Computed values

Formula & Space group & Case & Theory & Remark & Result & lab value \\
\hline
GaIn3As4 & P2/m & - & r2SCAN+rVV10 & - & DOS near E$_F$ (about ±0.4 eV) 0.375 states/eV per atom & - \\
Mg2ScAu & F-43m & - & rev-vdW-DF2 & - & enthalpy of formation -0.4 eV/atom & - \\
AsSiV$_6$ & Pm$\bar{3}$, no. 200 & - & PBEsol & - & DOS near E$_F$ (about ±0.2 eV) 1.193 states/eV per atom; polycrystalline shear modulus in the Voigt-Reuss-Hill approximation 96.82 GPa; polycrystalline Young's modulus (Hill) 251.7 GPa; elastic stiffness constant C$_{11}$ 342.7 GPa; elastic stiffness constant C$_{12}$ 143.2 GPa; elastic stiffness constant C$_{44}$ 94.91 GPa & - \\
Ca$_2$O$_4$Ti & I4/mmm, no. 139 & lattice fixed to that of Ca$_2$SiO$_4$ & HSE06 & - & avg. NN distance r$_{NN}$ 1.936 Å; average Ti-site bond length (6 nearest neighbors) 1.839 Å & - \\
CaMg2CdO4 & Cmmm & +1.5% biaxial strain in the (001) plane & PBEsol & without LO-TO splitting & highest optical phonon frequency at Γ 550 cm-1 & - \\
Cu$_2$Sr & I4$_1$/amd, no. 141 & - & r2SCAN+SOC & - & mean atomic volume 22 Å³/atom & - \\
S$_4$SnW & P$\bar{6}$m2, no. 187 & - & r2SCAN+D3(BJ) & - & DOS near E$_F$ (about ±0.2 eV) 0.057 states/eV per atom & - \\
Au$_2$Cl$_6$Zr & P$\bar{3}$m1, no. 164 & - & PBEsol & - & ⟨ε$_∞$⟩ 4.294; directionally averaged long-wavelength refractive index 2.072 & - \\
zincblende magnesium selenide & - & - & PBEsol & - & κ$_l$,avg (300 K) 18.40 W/mK; lattice thermal conductivity (κ$_{xx}$ + κ$_{yy}$ + κ$_{zz}$)/3 at 300 K with one isotope per element 19.68 W/mK & - \\
AgPd$_2$Pt & P4/mmm, no. 123 & - & EAM (force field) & - & compression modulus 183 GPa & - \\
ordered Ge$_{0.3}$Si$_{0.7}$ & I$\bar{4}$m2, no. 119 & - & MACE-MPA-0 (machine-learned potential) & - & compression modulus 82 GPa & - \\
F$_6$FeRb & R$\bar{3}$m, no. 166 & - & r²SCAN & - & enthalpy of formation -2.4 eV/atom & - \\
Ba$_2$CaSSe$_3$Sn & Pm, no. 6 & - & PET-MAD-S 1.6 (machine-learned potential) & - & mean atomic volume 31 Å³/atom & - \\
LaAuZn2Sn & I4mm & - & PBEsol & - & enthalpy of formation -0.5 eV/atom & - \\
CoMo$_3$ & Immm, no. 71 & [001] axis strained uniaxially by +0.5% & PBEsol & without LO-TO splitting & highest optical phonon frequency at Γ 266 cm-1 & - \\
LaNSi$_2$Ti$_2$ & I4/mmm, no. 139 & - & r²SCAN & - & enthalpy of formation -0.7 eV/atom & - \\
La3YO4F4 & I4mm & - & SCAN+rVV10 & - & mean atomic volume 15 Å³/atom & - \\
cerium oxytelluride (Ce$_2$O$_2$Te) & P$\bar{3}$m1, no. 164 & - & SOGGA & - & enthalpy of formation -2.7 eV/atom & - \\
CaRh$_4$Sn$_4$Sr & Cmmm, no. 65 & ε = +3% along [001], all other strain components zero & PBEsol & - & min. optical phonon freq. at Γ (imag. as negative) 51.71 cm-1 & - \\
rhodium diarsenide (RhAs$_2$) & P2$_1$/c, no. 14 & - & r²SCAN & - & mean atomic volume 17 Å³/atom & - \\
HfSiC2 & Cm & on the lattice of TiSiC2 & CAM-B3LYP & doubtful: a control may not isolate what it is meant to, or may not be quite as described & calculated E$_g$ 4.3 eV & - \\
AsClS & P6$_3$mc, no. 186 & - & rev-vdW-DF2 & - & enthalpy of formation -0.5 eV/atom & - \\
zinc-blende BP & F-43m & +4.5% shear strain between [110] and [001] & r²SCAN & - & strain energy E$_s$ 14.56 meV per atom; σ$_{shear}$ 8.877 GPa & - \\
Al$_2$As$_3$Ga$_2$P & R3m, no. 160 & - & PBEsol & - & enthalpy of formation -0.4 eV/atom & - \\
AlGa$_3$Ge$_2$O$_8$ & P1, no. 1 & - & AK13 & - & calculated E$_g$ 4.6 eV & - \\
calcium difluoride (CaF$_2$) & Fm$\bar{3}$m, no. 225 & +3% (110) biaxial strain & r²SCAN & - & calculated smallest direct gap 7.971 eV & unstrained CaF2 (Fm-3m): smallest direct gap 12.1 eV (far-UV reflectance) \\
Cd$_3$HgSe$_5$TeZn$_2$ & Cm, no. 8 & - & r²SCAN & - & mean atomic volume 28 Å³/atom & - \\
Li$_2$SbTl & Fm$\bar{3}$m, no. 225 & - & r²SCAN & - & calculated smallest direct gap 0.544 eV & - \\
Pt$_3$Si$_2$ & P$\bar{3}$m1, no. 164 & lattice fixed to that of Ir$_3$Si$_2$ & r²SCAN & - & ρλ product along [001] 7.932 10⁻¹⁶ Ω m² & - \\
AgCu$_2$ & Fd$\bar{3}$m, no. 227 & - & LDA & without LO-TO splitting & highest optical phonon frequency at Γ 370 cm-1 & - \\
Ni3Co2Cu & P-3m1 & - & r²SCAN & - & ρ 8.975 g/cc; avg. NN distance r$_{NN}$ 2.403 Å; lattice parameter along the a axis 3.965 Å; length of lattice vector c 4.858 Å; average distance from the Ni site to its first coordination shell 2.561 Å & - \\
NaSbSe$_2$ & R$\bar{3}$m, no. 166 & +1.5% biaxial strain in (11$\bar{2}$0), no Poisson relaxation & MS0 & - & strain energy E$_s$ 2.878 meV per atom; half-trace of the in-plane stress tensor (compression negative) 1.368 GPa & - \\